PET-OMAD-S (machine-learned potential) predicts that Hf3N8Si3 (R3, no. 146) has a ΔEf of -1.3 eV atom⁻¹. GGA-PBE gives GeO2 (I41/amd) (remark: without LO-TO splitting) a highest-frequency Γ mode without LO–TO splitting of 769 1/cm. Experiment gives GeO2 (rutile, P42/mnm) a highest zone-centre phonon of 870 cm⁻¹ (single crystal, nonpolarized backscattering Raman). GLLB-SC gives MgO2Zn (Pm, no. 6) ((010) biaxial strain, ε∥ = +2%, ε⊥ = 0) a directional harmonic mean hole mass ⟨1/mh*⟩⁻¹ of 1.137 m₀. GGA-PBE predicts that La3O6Y (Cm, no. 8) has a V/N of 16 A^3/atom. PBE+D3 gives InGaSbAs3 (P3m1) (remark: doubtful: it includes the strain energy of another functional's geometry) a ΔEf of 0.0 eV atom⁻¹. GGA-PBEsol gives Co6Ge6Ti (P6/mmm, no. 191) a magnetic moment of 0.0 μB/atom. GGA-PBE predicts that B2S2Te (I41md, no. 109) (under 3 GPa) has a lattice parameter a of 6.168 angstrom, a cell length c of 8.612 angstrom, a crystallographic density Dx of 4.325 g cm⁻³, a mean nearest-neighbour distance of 1.989 angstrom, a shortest Te–neighbor distance in the first coordination shell of 2.246 angstrom and a first-shell Te bond distance (max.) of 2.246 angstrom. r²SCAN gives Al3Cu (Pm-3m, no. 221) a crystallographic density Dx of 4.087 g cm⁻³, a mean nearest-neighbour distance of 2.748 angstrom, a lattice parameter a of 3.887 angstrom and a shortest Cu nearest-neighbor distance of 2.748 angstrom.